According to GGA-PBE, gamma-TeO₂ [P2₁2₁2₁] has a volume per atom of 17 Å³/atom. In the lab, it shows a volume of 15.23 Å³/atom (diffraction).
According to PBE+D3, Sn replacing Al (Sn_Al) (site 2 of 4) in ordered AlSe₀.₇₅S₀.₂₅ [P3m1] (1 in 16) (remark: doubtful: it includes the strain energy of another functional's geometry) has a ΔE_sub of 1.7 eV.
According to RPBE, a 2D sheet of VCrCl₆ has a magnetization M of 0.6 μ_B/atom.
According to r²SCAN, a (1 1 0) slab of B2 CoAl (6.0 Å film) has a near-Fermi-level density of states (DOS, window half-width ≈ 0.2 eV) of 0.734 states/eV per atom.
According to GGA-PBEsol, a (1 0 0) slab of Ba₃LaAs₂ [Immm] (4.7 Å film) has a surface energy γ of 0.4 J/m².
According to GGA-PBEsol, a neutral Ge-site vacancy (V_Ge) (site 1 of 2) in ordered Ge₁.₅Si₁.₅N₄ [C2] (28-atom cell) has an average outward relaxation of the first-neighbor shell around the defect of -0.001 Å and a displacement d_max of the most displaced host atom of 0.093 Å.
At the LAK level, Al replacing In (Al_In) (next to 8 In, 2 Sr and 2 Zr) in SrZrIn₆ [P4/mmm] (16.7% Al) shows a near-Fermi-level density of states (DOS, window half-width ≈ 0.4 eV) of 0.445 states/eV per atom.
According to r²SCAN, a (1 0 0) slab of Ni₃AuIn₂ [I4mm] (3.9 Å film) has a work function Φ of 4.5 eV.
According to EAM (force field), CoPtNi [Imm2] (remark: without LO-TO splitting) has a maximum zone-center phonon frequency (no LO-TO splitting) of 259 cm^-1.
At the LDA+U level, LaCo₂Ge₂ [I4/mmm] shows a near-Fermi-level density of states (DOS, window half-width ≈ 0.4 eV) of 0.885 states/eV per atom.
According to revTPSS, a neutral Ga-site vacancy (V_Ga) in In₂GaAlN₄ [P3m1] (32-atom cell) has a cell spin magnetic moment of 3 μ_B and a largest local spin magnetic moment μ_spin of 0.495 μ_B.
According to GGA-PBEsol, Au replacing Ru (Au_Ru) in RuFe₂Pt [P4/mmm] (1 in 8) has a near-Fermi-level density of states (DOS, window half-width ≈ 0.4 eV) of 1.011 states/eV per atom, a cell spin magnetic moment of 0.001 μ_B and a largest local spin magnetic moment μ_spin of 2.596 μ_B.
At the PBE+D3(BJ) level, a 2D sheet of InGaSSe [P3m1] (1 layer) shows a directionally averaged hole effective mass (harmonic mean) of 0.289 m_0.
At the rev-vdW-DF2 level, a 2D sheet of alpha-GeSe (2 layers) shows a CBM depth below vacuum of 3.7 eV. In experiments on GeSe (Pnma), the electron affinity is 4.27 eV (ionisation energy less the band gap).
At the PET-OMat-S (machine-learned potential) level, hessite (Ag₂Te) shows a volume per atom of 23 Å³/atom. Measurements on it find a volume of 22.58 Å³/atom (295 K, diffraction).
According to GGA-PBEsol, ordered W₀.₅Mo₀.₅Si₂ [C2/m] has a cell length a of 8.458 Å, a lattice parameter b of 3.200 Å, a lattice parameter c of 6.400 Å, a calculated density of 8.121 g/cm3, a mean NN distance of 2.595 Å and a ∠(a, c) of the conventional cell of 112.2 deg.
According to PET-OMat-S (machine-learned potential), Sc₃Ga₅BAl₃N₁₂ [P31m] has a formation energy per atom of -1.0 eV per atom.
According to GGA-PBE, the (001) surface of MgO [Fm-3m] (12.6 Å film) (remark: doubtful: it includes the strain energy of another functional's geometry) has a surface energy γ of 0.8 J/m². In the lab, it shows a surface energy of 1.2 J/m² (rock-salt, (001) face).
At the r2SCAN+D4 level, a (1 1 0) slab of LaOBiTe₂ [P4/nmm] (4.2 Å film) (remark: doubtful: the cells may differ in a second way, such as a distortion that only some of them made, so their differences needn't come from the stated change) shows a theoretical minimum vertical band gap of 0.881 eV.
At the PET-MAD-S 1.6 (machine-learned potential) level, half-Heusler HfPtGe [F-43m] shows an isotropic aggregate VP of 4.204 km s⁻¹, an isotropic aggregate VS of 2.062 km s⁻¹ and a θD^el of 257.8 K.
At the rigid-ion Morse (force field) level, a (1 0 0) slab of GeTiO₄ [Cmmm] (16.2 Å film) shows a surface energy γ of 1.9 J/m².
At the HSE06@PBE level, a neutral In vacancy in InGaN2 [P-4m2] (32-atom cell) shows a cell spin magnetic moment of 2.999 μ_B and a largest local spin magnetic moment μ_spin of 0.227 μ_B.
At the GGA-PBE level, a neutral Sb-site vacancy (V_Sb) in Zr₂Co₂PSb [R3m] (24-atom cell, from the pure elements) shows an E_f of 4.8 eV.
According to DFT-LDA, a (112̄0) slab of HfSiC₂ [R3m] (5.0 Å film) has a CBM depth below vacuum of 4.0 eV.